Calculated properties

HfNb₂Mo₅ (space group I4/mmm); DFT-PBEsol; resistivity at 300 K: 5.3 μΩ cm
Nb₃B₂ (space group P4/mbm); DFT-PBEsol; resistivity at 300 K: 8.6 μΩ cm [observed: resistivity 45 μΩ cm (300 K)]
Hf₂RuNi (space group P4/mmm); DFT-PBEsol; resistivity at 300 K: 33.5 μΩ cm
MgHf₄InN₂ (space group P-6m2), constrained to the MgTi₄InN₂ lattice; DFT-PBEsol; resistivity at 300 K: 35.2 μΩ cm
W₃Zn (space group Pm-3n); DFT-PBEsol; resistivity at 300 K: 55.8 μΩ cm
RuLiZn₂ (space group P4/mmm); DFT-r2SCAN; resistivity at 300 K: 7.0 μΩ cm
TiP-type ZrAs (space group P63/mmc), +3.6% shear strain between [11-20] and [0001]; DFT-r2SCAN; resistivity at 300 K: 38.6 μΩ cm [observed: unstrained ZrAs (P63/mmc): resistivity 393 μΩ cm (powder, 300 K, four-lead)]
L12 ScIr₃; DFT-r2SCAN; resistivity at 300 K: 21.4 μΩ cm
Ti2Ru3AgAl2 (space group I-4m2); DFT-r2SCAN; resistivity at 300 K: 27.0 μΩ cm
Ta₂Nb₂CN (space group Pm); DFT-r2SCAN; resistivity at 300 K: 18.9 μΩ cm
HfZrCN (space group Pmma); DFT-PBEsol; resistivity at 300 K: 30.0 μΩ cm
CdSc₂O (space group R3m), constrained to the MgSc₂O lattice; DFT-r2SCAN; resistivity at 300 K: 61.0 μΩ cm
CuZnAl₄ (space group I4₁/amd); DFT-r2SCAN; resistivity at 300 K: 7.1 μΩ cm
PdIn₂ (space group Fm-3m); DFT-r2SCAN; resistivity at 300 K: 5.9 μΩ cm
Ti₄MgC₂P (space group P-6m2); DFT-r2SCAN; resistivity at 300 K: 30.8 μΩ cm
PdIrGe2 (space group Pmc21); DFT-PBEsol; resistivity at 300 K: 25.7 μΩ cm
IrNiSi₂ (space group Pmm2); DFT-r2SCAN; resistivity at 300 K: 26.3 μΩ cm
ordered Hf₀.₅Ti₀.₅W₃ (space group Cmmm); DFT-r2SCAN; resistivity at 300 K: 10.5 μΩ cm
LaNi₂Mg (space group R-3m); DFT-r2SCAN; resistivity at 300 K: 30.8 μΩ cm
ordered Ba₀.₅Sr₀.₅Ga₂ (space group P6/mmm); DFT-PBEsol; resistivity at 300 K: 67.1 μΩ cm
Ta₇Al (space group Cmmm); DFT-PBEsol; resistivity at 300 K: 71.3 μΩ cm
B33 HfNi (space group Cmcm); DFT-r2SCAN (remark: doubtful); resistivity at 300 K: 26.5 μΩ cm
W (space group Im-3m), +0.75% uniaxial strain along [110]; DFT-r2SCAN; resistivity at 300 K: 5.1 μΩ cm [observed: unstrained W (Im-3m): resistivity 5.5 μΩ cm (293 K)]
Zr₄N₃ (space group Cmmm); DFT-PBEsol; resistivity at 300 K: 22.6 μΩ cm